Simulation summary

Calculations on NbTaCSe2 [P3m1] with LDA yield a density of states within about 0.2 eV of the Fermi level of 0.180 states/eV per atom.
Calculations on ordered In0.4Al0.6P0.8Sb0.2 [R3m] with PET-OMat-S (machine-learned potential) yield a bulk modulus of 63 GPa.
Calculations on Nb4W5 [C2/m] with r2SCAN yield a calculated band gap of 0.00 eV.
With HSE06, we obtain for SrAgO2 [C2/m] (-1.2% uniaxial strain along [001]) a calculated smallest direct gap of 1.684 eV.
Calculations on RhNa2CsCl6 [R-3] (at 6 GPa) with PBEsol yield a lowest optical phonon at the zone centre (negative if imaginary) of 57.27 cm⁻¹.
With r2SCAN, we obtain for ZrGaN2 [C2/m] a lattice constant a of 4.477 Å, a lattice constant b of 4.488 Å, a lattice constant c of 4.542 Å, a density of 6.876 g/cm³, a mean distance to the nearest neighbour of 2.239 Å and a mean distance from Ga to its 6 nearest neighbours of 2.251 Å.
Calculations on ordered Cs0.5K0.5BiO2 [C2] with r2SCAN yield a density of 6.069 g/cm³, a mean distance to the nearest neighbour of 2.273 Å, a lattice constant a of 8.119 Å, a lattice constant c of 5.965 Å, a β of the conventional cell of 124.0 ° and a mean distance from K to its 6 nearest neighbours of 3.011 Å.
With r2SCAN, we obtain for Fe4La3CaC4 [I4mm] a volume of 16.8 Å³/atom.
With HSE06, we obtain for ZrKCs2OF5 [I4mm] a calculated band gap of 6.62 eV.
Calculations on Pb2Tl2S3 [C2/m] (-2% biaxial strain in the (001) plane) with vdW-DF-cx yield a volume of 27.5 Å³/atom.
With r2SCAN+D3(BJ), we obtain for HfTa2N [P4/nmm] (at 6 GPa) a volume of 14.6 Å³/atom.
With PBEsol, we obtain for AuAgSrBaO4 [P-1] an electron effective mass of 0.39 m_e.
Calculations on HfNbTa2C4 [P2/m] with rSCAN yield a density of states within about 0.2 eV of the Fermi level of 0.311 states/eV per atom.
With HSE06, we obtain for ordered Sc2TiMg0.5Zn0.5N [I4/mmm] a bulk modulus of 122 GPa.
With PBEsol, we obtain for MoZr2CN [C2] a formation energy of -0.93 eV/atom.
With optB86b-vdW, we obtain for Mg2PdAuAl [C2/c] (remark: doubtful: it includes the strain energy of another functional's geometry) an energy of mixing from Mg2Pd2Al and Mg2Au2Al in the Immm structure of -16.82 meV/atom.
Calculations on In4AsBi3 [R3m] with LDA yield a density of states within about 0.2 eV of the Fermi level of 0.100 states/eV per atom.
As measured, InAu3 (Pmmn) at ambient pressure has a volume of 17.98 Å³/atom (diffraction). With rMS-RPBEl, we obtain for InAu3 [Pmmn] (at 3 GPa) a volume of 17.7 Å³/atom.
Calculations on Al2ScN3 [P3m1] (at 8 GPa) with r2SCAN yield a calculated smallest direct gap of 3.517 eV.
With PBEsol, we obtain for Ga2CdSe3Te [P1] (remark: doubtful) a static dielectric constant of 11.7.
With HSEsol, we obtain for InZnZr2Sc8 [I4/mmm] a volume of 22.7 Å³/atom.
Calculations on Zr2CN [Pmmn] with HSE06 (remark: doubtful: it includes the strain energy of another functional's geometry) yield a formation energy of -1.49 eV/atom.
Calculations on Pt4Nb [I4/m] with AM05 yield a density of states within about 0.2 eV of the Fermi level of 1.058 states/eV per atom.
With HISS, we obtain for IrRh2Sb [I4/mmm] (on the lattice of Rh2CoSb) a calculated band gap of 0.00 eV.
Calculations on MoW7 [P4/mmm] with PET-OMAD-S (machine-learned potential) yield a volume of 15.7 Å³/atom.
Calculations on Sc6CuAuIn4 [I4/mmm] (+1.5% biaxial strain in the (001) plane) with MACE-MPA-0 (machine-learned potential) yield an energy relative to the unstrained cell of 1.423 meV/atom and a mean in-plane stress, positive in tension of 0.688 GPa.
Calculations on Ta4VC2N3 [P3m1] with r2SCAN yield a density of 13.14 g/cm³, a mean distance to the nearest neighbour of 2.195 Å, a lattice constant a of 2.949 Å, a lattice constant c of 14.11 Å and a mean distance from the V site to its 6 nearest neighbours of 2.151 Å.
With SevenNet-l3i5 (machine-learned potential), we obtain for Li2CdSiSe3Te [Cm] a volume of 26.2 Å³/atom.
With HSE12s, we obtain for Hg2SnSiAs4 [I-42m] a volume of 26.1 Å³/atom.
Experiment gives Na (phase not stated) a band gap of 0 eV (a metal, no gap). Calculations on Na [P6_3/mmc] with WC yield a calculated band gap of 0.00 eV.
With r2SCAN, we obtain for InCoSc2 [P4/mmm] (-1% biaxial strain in the (100) plane) a volume of 18.8 Å³/atom.
Measurements on CsK2Sb (Fm-3m) find a band gap of 1.0 eV (cubic, p-type photocathode). With LDA, we obtain for CsK2Sb [Fm-3m] a calculated band gap of 1.26 eV.